Relaxed structures from a DFT study of Fe on Bi's site in Bi2Se3 (R-3m)

They can include metastable forms and reference structures, such as a clean host or a free molecule. Learned potentials proposed many of the starting structures, and made any amorphous part.

A periodic cell (Bi19FeSe30, charge +3, net moment 2 μB), relaxed in HSE06:
50
Lattice="-10.3616 3.5894 0 -4.1447 -4.7858 -9.76 -6.217 -5.9823 9.76" pbc="T T T"
Se -4.187 -4.802 -9.714
Bi -12.423 -2.401 -7.804
Bi -8.283 -2.413 -7.826
Se -14.515 -3.588 -6.278
Se -10.33 -3.61 -6.309
Se -6.247 -3.597 -6.287
Se -12.401 0.065 -6.299
Se -12.452 -4.798 -3.453
Se -14.517 -1.218 -3.454
Se -16.61 -4.797 -3.445
Se -8.28 -4.774 -3.424
Se -10.325 -1.217 -3.411
Se -6.212 -1.197 -3.446
Bi -18.674 -5.962 -1.913
Bi -14.52 -5.966 -1.921
Bi -10.373 -5.986 -1.917
Bi -6.229 -5.972 -1.918
Bi -12.431 -2.402 -1.921
Bi -8.28 -2.379 -1.892
Bi -4.151 -2.388 -1.926
Bi -10.376 1.223 -1.897
Se -16.584 -7.166 0.033
Se -12.444 -7.189 -0.008
Se -8.316 -7.208 0.012
Se -10.355 -3.582 -0.001
Se -8.272 0.026 0.017
Se -4.154 -0.001 0.008
Se -6.075 -3.679 0.092
Se -14.495 -3.369 0.135
Se -12.602 -0.091 0.125
Fe -14.501 -1.207 1.653
Bi -16.543 -4.756 1.923
Bi -8.23 -4.781 1.93
Bi -12.435 -4.734 1.918
Bi -6.206 -1.272 1.915
Bi -2.085 -1.274 1.942
Bi -10.422 -1.218 1.938
Bi -10.367 -8.359 1.966
Se -5.958 -5.833 3.196
Se -4.161 -2.728 3.195
Se -12.657 -2.267 3.237
Se -14.5 -5.954 3.45
Se -10.336 -5.934 3.462
Se -8.292 -2.408 3.458
Se -8.302 -7.198 6.314
Se -14.564 -3.633 6.335
Se -6.232 -3.61 6.32
Se -10.379 -3.522 6.339
Bi -12.464 -4.784 7.872
Bi -8.302 -4.77 7.876

A periodic cell (Bi19FeSe30, charge +1, net moment 2 μB), relaxed in HSE06:
50
Lattice="-10.3616 3.5894 0 -4.1447 -4.7858 -9.76 -6.217 -5.9823 9.76" pbc="T T T"
Bi -12.407 -2.38 -7.795
Bi -8.285 -2.411 -7.807
Se -14.508 -3.579 -6.304
Se -10.349 -3.609 -6.295
Se -6.238 -3.601 -6.286
Se -12.407 0.041 -6.277
Se -16.606 -4.794 -3.437
Se -12.469 -4.793 -3.415
Se -8.294 -4.807 -3.425
Se -14.5 -1.22 -3.442
Se -10.308 -1.231 -3.411
Se -6.217 -1.187 -3.423
Bi -18.67 -5.968 -1.88
Bi -14.532 -5.997 -1.914
Bi -10.377 -5.99 -1.877
Bi -6.233 -5.994 -1.926
Bi -12.452 -2.416 -1.898
Bi -8.31 -2.391 -1.918
Bi -4.146 -2.388 -1.935
Bi -10.349 1.228 -1.894
Se -16.597 -7.168 0.021
Se -12.442 -7.157 0.023
Se -8.3 -7.201 -0.001
Se -10.338 -3.587 0.021
Se -8.301 -0.017 0.04
Se -4.166 -0.003 0
Se -0.032 0 0.008
Se -14.484 -3.367 0.141
Se -12.622 -0.1 0.141
Se -5.993 -3.711 0.151
Fe -14.498 -1.19 1.556
Bi -16.536 -4.763 1.917
Bi -12.462 -4.767 1.909
Bi -8.26 -4.765 1.926
Bi -6.213 -1.258 1.92
Bi -2.073 -1.254 1.915
Bi -10.409 -1.182 1.911
Bi -10.363 -8.367 1.991
Se -5.859 -5.783 3.139
Se -4.138 -2.79 3.14
Se -12.8 -2.183 3.141
Se -8.313 -2.393 3.449
Se -14.49 -5.961 3.457
Se -10.338 -5.942 3.472
Se -8.271 -7.177 6.324
Se -14.572 -3.637 6.343
Se -6.234 -3.591 6.345
Se -10.41 -3.539 6.335
Bi -12.45 -4.785 7.904
Bi -8.284 -4.771 7.879

A periodic cell (Bi19FeSe30, charge +1, net moment 4 μB), relaxed in HSE06:
50
Lattice="-10.3616 3.5894 0 -4.1447 -4.7858 -9.76 -6.217 -5.9823 9.76" pbc="T T T"
Bi -12.421 -2.413 -7.804
Bi -8.289 -2.411 -7.809
Se -14.514 -3.598 -6.305
Se -10.347 -3.612 -6.296
Se -6.228 -3.614 -6.3
Se -12.424 0.033 -6.29
Se -14.501 -1.199 -3.47
Se -16.57 -4.805 -3.438
Se -12.442 -4.811 -3.433
Se -8.273 -4.799 -3.44
Se -10.328 -1.227 -3.421
Se -6.225 -1.189 -3.44
Bi -18.663 -5.978 -1.88
Bi -14.52 -5.985 -1.898
Bi -10.36 -6.001 -1.884
Bi -6.214 -5.985 -1.934
Bi -12.442 -2.404 -1.92
Bi -8.288 -2.386 -1.918
Bi -4.146 -2.375 -1.935
Bi -10.37 1.219 -1.894
Se -10.361 -10.751 0.007
Se -16.575 -7.171 0.02
Se -12.424 -7.173 0.011
Se -8.296 -7.191 -0.007
Se -10.371 -3.59 -0.009
Se -8.303 0.009 0.007
Se -4.153 0.007 0.008
Se -6.049 -3.699 0.111
Se -14.504 -3.409 0.116
Se -12.606 -0.103 0.105
Fe -14.51 -1.191 1.668
Bi -8.245 -4.774 1.928
Bi -16.567 -4.734 1.934
Bi -12.466 -4.723 1.927
Bi -6.193 -1.266 1.917
Bi -2.097 -1.275 1.916
Bi -10.422 -1.208 1.915
Bi -10.37 -8.361 1.97
Se -5.978 -5.832 3.215
Se -4.142 -2.673 3.216
Se -12.686 -2.241 3.216
Se -8.298 -2.403 3.441
Se -14.521 -5.948 3.457
Se -10.36 -5.934 3.46
Se -8.291 -7.172 6.319
Se -14.569 -3.622 6.348
Se -6.215 -3.6 6.337
Se -10.388 -3.535 6.349
Bi -12.457 -4.786 7.89
Bi -8.284 -4.775 7.877

A periodic cell (Bi19FeSe30, charge +2, net moment 3 μB), relaxed in DD-RSH-CAM:
50
Lattice="-10.3616 3.5894 0 -4.1447 -4.7858 -9.76 -6.217 -5.9823 9.76" pbc="T T T"
Se -4.165 -4.787 -9.745
Bi -12.422 -2.409 -7.796
Bi -8.289 -2.407 -7.802
Se -14.533 -3.597 -6.278
Se -10.358 -3.611 -6.276
Se -6.238 -3.615 -6.281
Se -12.411 0.037 -6.279
Se -16.596 -4.801 -3.461
Se -12.457 -4.805 -3.464
Se -8.291 -4.797 -3.458
Se -14.508 -1.194 -3.487
Se -6.201 -1.191 -3.458
Se -10.323 -1.22 -3.446
Bi -18.662 -5.955 -1.892
Bi -14.525 -5.981 -1.926
Bi -10.375 -5.99 -1.907
Bi -6.226 -5.974 -1.941
Bi -12.446 -2.399 -1.935
Bi -8.29 -2.385 -1.932
Bi -4.136 -2.381 -1.936
Bi -10.354 1.23 -1.915
Se -16.595 -7.177 0.02
Se -12.443 -7.182 0.01
Se -8.305 -7.178 0.001
Se -10.36 -3.584 -0.004
Se -8.282 0.011 0.011
Se -4.157 0.004 0.013
Se -6.051 -3.69 0.101
Se -14.491 -3.401 0.11
Se -12.592 -0.105 0.104
Fe -14.51 -1.205 1.664
Bi -16.555 -4.739 1.938
Bi -12.46 -4.737 1.941
Bi -6.205 -1.271 1.944
Bi -2.091 -1.27 1.932
Bi -10.424 -1.214 1.934
Bi -10.369 -8.366 1.98
Bi -8.236 -4.785 1.952
Se -5.969 -5.836 3.238
Se -4.15 -2.694 3.233
Se -12.674 -2.248 3.241
Se -14.508 -5.947 3.478
Se -10.352 -5.941 3.486
Se -8.303 -2.402 3.483
Se -8.279 -7.18 6.296
Se -14.541 -3.605 6.324
Se -6.225 -3.597 6.31
Se -10.378 -3.546 6.321
Bi -12.455 -4.792 7.885
Bi -8.283 -4.771 7.873

A periodic cell (Bi19FeSe30, net moment 5 μB), relaxed in DD-RSH-CAM:
50
Lattice="-10.3616 3.5894 0 -4.1447 -4.7858 -9.76 -6.217 -5.9823 9.76" pbc="T T T"
Bi -12.415 -2.39 -7.805
Bi -8.285 -2.403 -7.815
Se -14.515 -3.586 -6.289
Se -10.346 -3.601 -6.29
Se -6.238 -3.607 -6.286
Se -12.414 0.031 -6.282
Se -16.598 -4.796 -3.452
Se -14.51 -1.213 -3.476
Se -12.463 -4.795 -3.449
Se -8.293 -4.8 -3.448
Se -10.33 -1.231 -3.423
Se -6.218 -1.192 -3.444
Bi -18.671 -5.972 -1.892
Bi -14.527 -5.986 -1.917
Bi -10.377 -5.985 -1.901
Bi -6.223 -5.983 -1.927
Bi -12.448 -2.403 -1.912
Bi -8.285 -2.4 -1.899
Bi -4.149 -2.391 -1.938
Bi -10.36 1.211 -1.907
Se -16.594 -7.172 0.008
Se -12.436 -7.173 0.006
Se -8.303 -7.194 -0.003
Se -10.35 -3.583 0.002
Se -8.295 -0.007 0.011
Se -4.159 0.002 -0.003
Se -0.02 0.002 0.003
Se -6.058 -3.669 0.095
Se -14.504 -3.386 0.118
Se -12.615 -0.102 0.117
Fe -14.49 -1.204 1.696
Bi -8.234 -4.78 1.93
Bi -16.536 -4.733 1.936
Bi -12.447 -4.743 1.931
Bi -6.197 -1.266 1.918
Bi -2.095 -1.262 1.926
Bi -10.415 -1.207 1.928
Bi -10.367 -8.371 1.965
Se -5.963 -5.837 3.24
Se -4.144 -2.671 3.239
Se -12.673 -2.255 3.247
Se -14.491 -5.957 3.473
Se -10.343 -5.947 3.472
Se -8.301 -2.399 3.464
Se -8.275 -7.18 6.301
Se -14.569 -3.628 6.32
Se -6.226 -3.588 6.309
Se -10.395 -3.539 6.319
Bi -12.459 -4.783 7.885
Bi -8.284 -4.77 7.86

A periodic cell (Bi19FeSe30, charge -1, net moment 4 μB), relaxed in DD-RSH-CAM:
50
Lattice="-10.3616 3.5894 0 -4.1447 -4.7858 -9.76 -6.217 -5.9823 9.76" pbc="T T T"
Bi -12.428 -2.398 -7.829
Bi -8.289 -2.395 -7.829
Se -14.521 -3.594 -6.307
Se -10.349 -3.589 -6.301
Se -6.236 -3.59 -6.299
Se -12.423 0.029 -6.305
Se -14.51 -1.21 -3.457
Se -16.586 -4.798 -3.441
Se -12.46 -4.804 -3.44
Se -8.298 -4.788 -3.438
Se -10.34 -1.219 -3.418
Se -6.227 -1.204 -3.441
Bi -18.681 -5.983 -1.899
Bi -14.529 -5.967 -1.892
Bi -10.372 -5.983 -1.904
Bi -6.217 -5.986 -1.906
Bi -12.44 -2.403 -1.888
Bi -8.278 -2.393 -1.887
Bi -4.15 -2.389 -1.923
Bi -10.368 1.193 -1.885
Se -10.365 -10.759 -0.004
Se -16.595 -7.189 -0.003
Se -12.437 -7.19 -0.006
Se -8.301 -7.189 -0.002
Se -10.359 -3.586 -0.011
Se -14.501 -3.491 0.036
Se -8.303 0.006 -0.005
Se -4.152 0.008 -0.003
Se -6.104 -3.641 0.058
Se -12.55 -0.066 0.065
Fe -14.495 -1.189 1.78
Bi -10.368 -8.362 1.948
Bi -8.213 -4.79 1.929
Bi -16.541 -4.719 1.933
Bi -12.435 -4.727 1.926
Bi -6.188 -1.263 1.925
Bi -2.118 -1.259 1.927
Bi -10.424 -1.226 1.922
Se -6.038 -5.886 3.291
Se -4.146 -2.556 3.289
Se -12.591 -2.308 3.288
Se -10.337 -5.952 3.462
Se -14.491 -5.948 3.46
Se -8.283 -2.406 3.462
Se -8.283 -7.192 6.313
Se -14.552 -3.613 6.325
Se -10.39 -3.565 6.319
Se -6.232 -3.59 6.308
Bi -8.308 -4.77 7.847
Bi -12.462 -4.774 7.873

A periodic cell (Bi19FeSe30, charge +3), relaxed in DD-RSH-CAM:
50
Lattice="-10.3616 3.5894 0 -4.1447 -4.7858 -9.76 -6.217 -5.9823 9.76" pbc="T T T"
Bi -8.296 -2.467 -7.847
Bi -12.378 -2.313 -7.738
Se -6.245 -3.591 -6.286
Se -12.421 0.119 -6.273
Se -10.344 -3.579 -6.244
Se -14.522 -3.537 -6.246
Se -16.625 -4.756 -3.47
Se -12.503 -4.781 -3.481
Se -8.314 -4.761 -3.485
Se -14.528 -1.243 -3.47
Se -10.336 -1.236 -3.432
Se -6.191 -1.218 -3.446
Bi -10.37 -6.011 -1.971
Bi -12.52 -2.375 -1.954
Bi -8.293 -2.41 -1.956
Bi -18.67 -5.953 -1.894
Bi -6.258 -5.975 -1.896
Bi -14.539 -5.913 -1.935
Bi -4.147 -2.406 -1.91
Bi -10.396 1.179 -1.894
Se -10.386 -10.749 -0.005
Se -16.629 -7.175 0.044
Se -12.471 -7.178 -0.036
Se -8.328 -7.192 -0.016
Se -14.521 -3.394 0.028
Se -4.086 -0.023 -0.031
Se -10.243 -3.636 0.132
Se -6.028 -3.628 0.101
Se -12.525 -0.083 0.123
Se -8.397 -0.023 0.177
Fe -14.483 -1.053 1.528
Bi -10.379 -8.324 1.934
Bi -16.478 -4.77 1.924
Bi -12.581 -4.809 1.899
Bi -8.411 -4.692 1.865
Bi -2.066 -1.219 1.928
Bi -10.287 -1.038 1.873
Bi -6.148 -1.283 1.96
Se -4.089 -2.65 3.196
Se -14.52 -6.078 3.445
Se -10.411 -5.894 3.436
Se -15.66 -2.366 3.387
Se -13.3 -2.403 3.358
Se -8.246 -2.364 3.458
Se -8.211 -7.201 6.278
Se -10.399 -3.552 6.299
Se -6.187 -3.594 6.253
Se -14.518 -3.674 6.397
Bi -12.368 -4.771 7.813
Bi -8.249 -4.803 7.84

A periodic cell (Bi19FeSe30, charge +3, net moment 4 μB), relaxed in DD-RSH-CAM:
50
Lattice="-10.3616 3.5894 0 -4.1447 -4.7858 -9.76 -6.217 -5.9823 9.76" pbc="T T T"
Bi -8.289 -2.475 -7.826
Bi -12.382 -2.321 -7.735
Se -10.345 -3.592 -6.254
Se -6.224 -3.601 -6.279
Se -12.409 0.102 -6.267
Se -14.47 -3.529 -6.228
Se -16.609 -4.776 -3.479
Se -12.489 -4.798 -3.49
Se -8.312 -4.769 -3.499
Se -14.496 -1.219 -3.509
Se -10.336 -1.23 -3.451
Se -6.198 -1.188 -3.442
Bi -10.363 -6.017 -1.96
Bi -14.537 -5.942 -1.951
Bi -12.514 -2.385 -1.993
Bi -8.309 -2.409 -1.973
Bi -18.671 -5.954 -1.884
Bi -6.244 -5.994 -1.948
Bi -4.134 -2.386 -1.931
Bi -10.372 1.205 -1.91
Se -10.373 -10.735 -0.006
Se -12.453 -7.152 -0.006
Se -8.314 -7.176 -0.02
Se -14.53 -3.405 0.02
Se -4.085 -0.028 -0.012
Se -16.605 -7.141 0.059
Se -6.056 -3.656 0.095
Se -10.25 -3.635 0.141
Se -12.525 -0.111 0.116
Se -8.404 -0.035 0.177
Fe -14.494 -1.021 1.502
Bi -10.368 -8.35 1.936
Bi -16.504 -4.806 1.89
Bi -12.591 -4.848 1.879
Bi -8.439 -4.701 1.885
Bi -2.047 -1.214 1.941
Bi -10.249 -1.034 1.922
Bi -6.148 -1.262 1.962
Se -4.092 -2.629 3.233
Se -14.539 -6.064 3.446
Se -10.445 -5.903 3.433
Se -13.329 -2.397 3.38
Se -15.69 -2.342 3.384
Se -8.26 -2.365 3.462
Se -8.233 -7.17 6.28
Se -10.431 -3.559 6.299
Se -6.2 -3.597 6.277
Se -14.516 -3.665 6.398
Bi -12.376 -4.769 7.842
Bi -8.25 -4.796 7.852

A periodic cell (Bi19FeSe30, charge +3, net moment 2 μB), relaxed in DD-RSH-CAM with forces of up to 0.14 eV/Å left:
50
Lattice="-10.3616 3.5894 0 -4.1447 -4.7858 -9.76 -6.217 -5.9823 9.76" pbc="T T T"
Bi -12.445 -2.398 -7.84
Bi -8.298 -2.381 -7.824
Se -14.541 -3.577 -6.293
Se -10.35 -3.566 -6.295
Se -6.25 -3.592 -6.283
Se -12.418 0.028 -6.283
Se -16.568 -4.78 -3.455
Se -12.415 -4.803 -3.459
Se -14.513 -1.205 -3.452
Se -10.317 -1.235 -3.452
Se -6.19 -1.225 -3.487
Se -8.253 -4.8 -3.425
Bi -18.667 -5.982 -1.943
Bi -14.499 -5.952 -1.913
Bi -10.359 -6.002 -1.914
Bi -6.203 -5.981 -1.891
Bi -12.404 -2.399 -1.913
Bi -8.249 -2.392 -1.899
Bi -4.153 -2.4 -1.905
Bi -10.375 1.195 -1.927
Se -16.581 -7.218 -0.008
Se -12.428 -7.201 -0.015
Se -8.286 -7.201 0.029
Se -10.362 -3.569 -0.026
Se -8.305 0.041 -0.043
Se -4.177 0.001 0.004
Se -0.014 -0.01 0.001
Se -6.141 -3.652 0.096
Se -14.472 -3.437 0.115
Se -12.548 -0.042 0.072
Fe -14.518 -1.195 1.737
Bi -16.553 -4.74 1.943
Bi -12.437 -4.731 1.942
Bi -2.117 -1.252 1.934
Bi -10.428 -1.22 1.94
Bi -6.215 -1.241 1.943
Bi -10.367 -8.374 1.976
Bi -8.229 -4.801 1.971
Se -6.086 -5.901 3.328
Se -4.176 -2.569 3.281
Se -12.56 -2.313 3.317
Se -14.479 -5.95 3.488
Se -10.352 -5.966 3.495
Se -8.317 -2.385 3.487
Se -8.357 -7.213 6.287
Se -14.552 -3.609 6.258
Se -6.237 -3.627 6.287
Se -10.36 -3.529 6.307
Bi -12.47 -4.772 7.811
Bi -8.314 -4.773 7.852

A periodic cell (Bi19FeSe30, charge +3, net moment 4 μB), relaxed in DD-RSH-CAM:
50
Lattice="-10.3616 3.5894 0 -4.1447 -4.7858 -9.76 -6.217 -5.9823 9.76" pbc="T T T"
Se -4.147 -4.77 -9.732
Bi -12.427 -2.415 -7.794
Bi -8.298 -2.418 -7.794
Se -14.522 -3.606 -6.285
Se -10.352 -3.625 -6.265
Se -6.239 -3.638 -6.281
Se -12.43 0.027 -6.266
Se -16.563 -4.807 -3.466
Se -12.432 -4.811 -3.476
Se -8.268 -4.807 -3.472
Se -14.491 -1.193 -3.479
Se -6.217 -1.185 -3.479
Se -10.318 -1.226 -3.445
Bi -18.655 -5.963 -1.896
Bi -14.507 -5.984 -1.929
Bi -10.355 -5.984 -1.911
Bi -6.203 -5.98 -1.945
Bi -12.418 -2.406 -1.922
Bi -8.278 -2.387 -1.949
Bi -4.144 -2.368 -1.947
Bi -10.354 1.228 -1.913
Se -16.564 -7.158 0.024
Se -12.432 -7.176 0.007
Se -8.3 -7.18 0.01
Se -10.373 -3.602 -0.009
Se -8.286 0.011 0.002
Se -4.151 0.027 0.016
Se -6.066 -3.719 0.115
Se -14.505 -3.4 0.132
Se -12.61 -0.118 0.094
Fe -14.511 -1.199 1.675
Bi -8.25 -4.767 1.937
Bi -16.575 -4.73 1.936
Bi -12.472 -4.726 1.943
Bi -6.204 -1.278 1.943
Bi -2.098 -1.288 1.923
Bi -10.432 -1.218 1.923
Bi -10.376 -8.361 1.984
Se -6.002 -5.829 3.237
Se -4.15 -2.687 3.239
Se -12.683 -2.241 3.247
Se -14.533 -5.95 3.482
Se -10.375 -5.932 3.495
Se -8.303 -2.383 3.481
Se -8.3 -7.183 6.299
Se -14.554 -3.605 6.33
Se -6.205 -3.6 6.309
Se -10.372 -3.528 6.318
Bi -12.458 -4.785 7.884
Bi -8.294 -4.757 7.865

A periodic cell (Bi19FeSe30, charge +1, net moment 2 μB), relaxed in DD-RSH-CAM with forces of up to 0.13 eV/Å left:
50
Lattice="-10.3616 3.5894 0 -4.1447 -4.7858 -9.76 -6.217 -5.9823 9.76" pbc="T T T"
Bi -12.435 -2.416 -7.825
Bi -8.294 -2.392 -7.817
Se -14.527 -3.607 -6.282
Se -10.355 -3.594 -6.282
Se -6.242 -3.597 -6.288
Se -12.429 0.017 -6.291
Se -16.578 -4.795 -3.456
Se -12.454 -4.79 -3.458
Se -14.52 -1.197 -3.473
Se -6.203 -1.209 -3.457
Se -8.295 -4.789 -3.45
Se -10.332 -1.219 -3.444
Bi -18.66 -5.975 -1.901
Bi -14.516 -5.953 -1.902
Bi -10.375 -5.982 -1.914
Bi -6.221 -5.969 -1.925
Bi -12.434 -2.389 -1.916
Bi -8.268 -2.391 -1.9
Bi -4.141 -2.392 -1.923
Bi -10.37 1.198 -1.906
Se -10.36 -10.761 -0.002
Se -16.593 -7.197 -0.008
Se -12.44 -7.198 -0.011
Se -8.305 -7.181 -0.004
Se -10.377 -3.584 -0.026
Se -8.279 0.024 -0.026
Se -4.15 0.012 0.008
Se -6.123 -3.65 0.065
Se -14.501 -3.475 0.061
Se -12.554 -0.072 0.086
Fe -14.513 -1.195 1.719
Bi -8.229 -4.801 1.948
Bi -16.555 -4.727 1.937
Bi -12.448 -4.711 1.935
Bi -6.182 -1.269 1.949
Bi -2.117 -1.278 1.945
Bi -10.423 -1.238 1.932
Bi -10.375 -8.373 1.965
Se -6.065 -5.892 3.298
Se -4.154 -2.561 3.313
Se -12.567 -2.313 3.309
Se -10.359 -5.95 3.476
Se -14.499 -5.94 3.475
Se -8.285 -2.405 3.484
Se -8.3 -7.197 6.298
Se -14.544 -3.608 6.314
Se -6.217 -3.599 6.3
Se -10.357 -3.547 6.316
Bi -12.452 -4.774 7.862
Bi -8.296 -4.765 7.852

A periodic cell (Bi19FeSe30, charge +3, net moment 4 μB), relaxed in DD-RSH-CAM:
50
Lattice="-10.3616 3.5894 0 -4.1447 -4.7858 -9.76 -6.217 -5.9823 9.76" pbc="T T T"
Bi -8.281 -2.46 -7.812
Bi -12.389 -2.333 -7.719
Se -6.207 -3.601 -6.277
Se -12.417 0.094 -6.263
Se -10.344 -3.599 -6.245
Se -14.458 -3.537 -6.233
Se -16.575 -4.779 -3.467
Se -12.47 -4.804 -3.484
Se -8.317 -4.772 -3.506
Se -14.478 -1.208 -3.501
Se -6.208 -1.194 -3.451
Se -10.342 -1.216 -3.45
Bi -10.357 -6.011 -1.961
Bi -12.503 -2.385 -1.994
Bi -8.317 -2.417 -1.982
Bi -18.657 -5.977 -1.878
Bi -6.223 -6 -1.943
Bi -14.535 -5.937 -1.921
Bi -4.133 -2.384 -1.915
Bi -10.379 1.211 -1.901
Se -10.348 -10.729 -0.01
Se -8.295 -7.169 -0.023
Se -12.438 -7.144 0.031
Se -14.54 -3.447 -0.006
Se -4.083 -0.03 -0.001
Se -16.573 -7.134 0.054
Se -6.06 -3.658 0.089
Se -10.248 -3.637 0.133
Se -12.571 -0.122 0.115
Se -8.439 -0.031 0.165
Fe -14.516 -0.98 1.526
Bi -10.37 -8.344 1.941
Bi -16.515 -4.81 1.879
Bi -12.586 -4.837 1.892
Bi -8.429 -4.708 1.864
Bi -6.148 -1.239 1.936
Bi -2.059 -1.21 1.925
Bi -10.243 -1.061 1.934
Se -4.105 -2.599 3.231
Se -10.427 -5.907 3.434
Se -13.385 -2.38 3.377
Se -15.749 -2.324 3.353
Se -14.538 -6.063 3.457
Se -8.263 -2.359 3.451
Se -8.242 -7.163 6.285
Se -10.425 -3.585 6.302
Se -6.183 -3.596 6.284
Se -14.524 -3.672 6.392
Bi -12.372 -4.8 7.822
Bi -8.238 -4.798 7.83

A periodic cell (Bi19FeSe30, charge +1, net moment 4 μB), relaxed in DD-RSH-CAM with forces of up to 0.14 eV/Å left:
50
Lattice="-10.3616 3.5894 0 -4.1447 -4.7858 -9.76 -6.217 -5.9823 9.76" pbc="T T T"
Se -14.492 -1.19 -9.74
Bi -12.431 -2.405 -7.789
Bi -8.3 -2.405 -7.804
Se -14.497 -3.602 -6.28
Se -10.339 -3.614 -6.273
Se -6.246 -3.622 -6.281
Se -12.446 0.029 -6.275
Se -16.573 -4.795 -3.453
Se -12.459 -4.791 -3.465
Se -8.295 -4.793 -3.47
Se -14.52 -1.203 -3.494
Se -10.333 -1.23 -3.423
Se -6.225 -1.191 -3.45
Bi -6.211 -5.974 -1.952
Bi -18.667 -5.973 -1.885
Bi -14.516 -5.964 -1.9
Bi -10.369 -5.989 -1.924
Bi -12.436 -2.402 -1.918
Bi -8.283 -2.386 -1.924
Bi -4.149 -2.388 -1.944
Bi -10.359 1.218 -1.888
Se -16.568 -7.163 0.016
Se -12.438 -7.178 -0.004
Se -8.326 -7.196 -0.011
Se -10.389 -3.595 -0.013
Se -8.262 -0.007 0.022
Se -4.125 0.011 0.008
Se -6.05 -3.697 0.115
Se -14.534 -3.397 0.116
Se -12.609 -0.112 0.113
Fe -14.504 -1.177 1.691
Bi -8.231 -4.773 1.928
Bi -16.562 -4.73 1.937
Bi -12.461 -4.731 1.921
Bi -6.197 -1.27 1.927
Bi -2.092 -1.273 1.926
Bi -10.419 -1.214 1.92
Bi -10.382 -8.361 1.971
Se -5.978 -5.831 3.235
Se -4.125 -2.697 3.236
Se -12.671 -2.259 3.238
Se -14.531 -5.954 3.471
Se -10.364 -5.935 3.465
Se -8.292 -2.397 3.46
Se -8.274 -7.195 6.316
Se -14.56 -3.636 6.338
Se -6.202 -3.595 6.304
Se -10.371 -3.526 6.336
Bi -12.457 -4.774 7.892
Bi -8.292 -4.759 7.858
